Computed values

Task: estimate the HSE03 result for YRhSi in P4/nmm.
Answer: volume per atom 18.7 Å3/atom

Q: What does HSE06+D3(BJ) give for W4Se3STe4 in Cm?
A: The directionally averaged hole effective mass (harmonic mean) is 1.029 mₑ, the Hill shear modulus is 46.80 GPa, the Young's modulus E in the Hill approximation is 112.5 GPa, the highest Γ-point phonon frequency of the simulation cell is 384.6 cm-1, the WSeTe–WSTe mixing energy (Pm endmembers as reference) is 2.884 meV/atom and the Poisson's ratio (Voigt–Reuss–Hill average) is 0.202.

Task: estimate the TASK result for CSi7 in Amm2.
Answer: density of electronic states g(E) within roughly 0.2 eV on either side of the Fermi level 0.038 states/eV per atom

Q: What does MS-B86bl give for V2TaN3 in R32 (using the TaW2N3 cell parameters)?
A: The density of electronic states g(E) within roughly 0.2 eV on either side of the Fermi level is 0.079 states/eV per atom.

Q: What does DFT-HSE06 give for Mg4ZnS3Se2 in R3m (-1% biaxial strain in the (0001) plane)?
A: The calculated band gap Eg is 3.27 eV.

Task: estimate the DFT-PBEsol result for PdV2SrSe8 in P-3.
Answer: bulk modulus 42 GPa

Q: What does DFT-PBEsol give for Pb2CdS3 in Immm (biaxial ε∥ = -0.8%, (001) plane)?
A: The softest optical mode frequency at q = 0 (negative if unstable) is 14.90 cm-1.

Task: estimate the PET-MAD-S 1.6 (machine-learned potential) result for BeCd6S7 in R3m.
Answer: bulk modulus 62 GPa

Q: What does PBEsol+SOC give for Mn4FeNi3 in Fmm2?
A: The calculated band gap Eg is 0.00 eV.

Q: What does HISS give for In3Pd2 in P-3m1 (+1% [11-20] uniaxial strain) (remark: doubtful: differences from other cells or methods may come from unequal k-meshes, smearings or other settings; without LO-TO splitting)?
A: The top zone-centre optical mode is 190 cm-1.

Task: estimate the DFT-PBEsol result for CdRbSbBr3Cl3 in P1.
Answer: unit-cell parameter a 6.991 Å, b 7.007 Å, c 7.323 Å, calculated density 3.552 g/cm³ and average nearest-neighbor distance ⟨dNN⟩ 2.742 Å

Task: estimate the SCAN+rVV10 result for In2C3N6 in R32.
Answer: volume per atom 14.2 Å3/atom

Task: estimate the DFT (LDA) result for Sn7SSe5Te in R3m (using the Ge7SSe5Te cell parameters).
Answer: calculated band gap Eg 0.00 eV

Task: estimate the PET-MAD-S 1.6 (machine-learned potential) result for Ag2MgSc3 in P4/mmm.
Answer: bulk modulus 63 GPa

Task: estimate the DFT-PBEsol result for Mg2Si (magnesium silicide) in Fm-3m ((110) biaxial strain, ε∥ = +3%, ε⊥ = 0).
Answer: strain energy 15.69 meV/atom and mean in-plane normal stress in the tension-positive convention 3.710 GPa

Q: What does DFT-PBEsol give for Mn2LaGeSi in I4mm?
A: The softest optical mode frequency at q = 0 (negative if unstable) is 140.0 cm-1.

Q: What does DD-r2SCANH give for SeO2 (selenium dioxide) in Pmc21 (+1% [010] uniaxial strain)?
A: The calculated minimum vertical band gap is 6.704 eV.

Q: What does DFT-HSE06 give for CaBaAsF in P4/nmm?
A: The E_form is -2.27 eV atom⁻¹.

Q: What does DFT (LDA) give for W in Pm-3n (-1.2% biaxial strain in the (110) plane)?
A: The volume per atom is 15.4 Å3/atom.
Experiment gives unstrained W (Pm-3n) a volume of 16.42 Å³/atom (diffraction).

Q: What does HSEsol give for ordered In0.6Al0.4P0.4Sb0.6 in R3m (+3% [1-100] uniaxial strain)?
A: The calculated band gap Eg is 0.00 eV.

Q: What does r2SCAN+rVV10 give for BP (boron phosphide) in P-6m2 (uniaxial ε_[1-100] = -3%, ε⊥ = 0)?
A: The strain energy is 20.00 meV/atom and the σ (uniaxial, tension positive) is -13.27 GPa.

Task: estimate the DFT-HSE06 result for AlB4N5 in I-4 ((001) biaxial strain, ε∥ = +4.5%, ε⊥ = 0).
Answer: calculated band gap Eg 4.93 eV

Q: What does DFT-PBEsol give for KNaZn2P2 in P-3m1?
A: The elastic-constant Debye temperature TD is 357.9 K.

Q: What does HSEsol give for TiRh7 in Fm-3m?
A: The calculated band gap Eg is 0.00 eV.

Task: estimate the CHGNet 0.3.0 (machine-learned potential) result for D019 WCo3 in P63/mmc (+3% biaxial strain in the (10-10) plane, other dimensions held).
Answer: softest optical mode frequency at q = 0 (negative if unstable) 59.87 cm-1

Q: What does PBEsol+D3(BJ) give for delafossite AgInO2 in R-3m (+1.6% biaxial strain in the (11-20) plane)?
A: The volume per atom is 14.8 Å3/atom.
In the lab, unstrained AgInO2 (R-3m) shows a volume of 14.63 Å³/atom (diffraction).

Task: estimate the DFT-r2SCAN result for B3N2As in P3m1 (at 4 GPa).
Answer: ρλ product along [001] 48.25 10⁻¹⁶ Ω m²

Task: estimate the DFT-PBEsol result for Y8Si5C in I-4 (biaxial ε∥ = +2.4%, (001) plane).
Answer: density of electronic states g(E) within roughly 0.4 eV on either side of the Fermi level 0.424 states/eV per atom, strain energy 14.33 meV/atom and mean in-plane normal stress in the tension-positive convention 4.059 GPa

Q: What does DFT-r2SCAN give for Pd2Ni3Co in P3m1 (using the CoNi3Cu2 cell parameters)?
A: The density of electronic states g(E) within roughly 0.2 eV on either side of the Fermi level is 1.000 states/eV per atom, the near-EF spin polarization is -67.00 % and the largest on-site spin moment is 1.931 μ_B.

Q: What does DFT-PBEsol give for Pt2PdFe in P4/mmm (-0.75% [110] uniaxial strain)?
A: The softest optical mode frequency at q = 0 (negative if unstable) is 102.0 cm-1.

Task: estimate the DFT-r2SCAN result for HfTlS2Cl in P21/m (-1.5% [010] uniaxial strain).
Answer: static dielectric constant ε0 22.4

Q: What does DFT-PBEsol give for VW2C2Si in Cm?
A: The density of electronic states g(E) within roughly 0.2 eV on either side of the Fermi level is 0.542 states/eV per atom, the Hill shear modulus is 111.8 GPa, the Young's modulus E in the Hill approximation is 289.4 GPa, the isotropically averaged Drude plasma energy is 3.304 eV, the (ρλ)_avg over directions is 12.69 10⁻¹⁶ Ω m² and the Poisson's ratio (Voigt–Reuss–Hill average) is 0.294.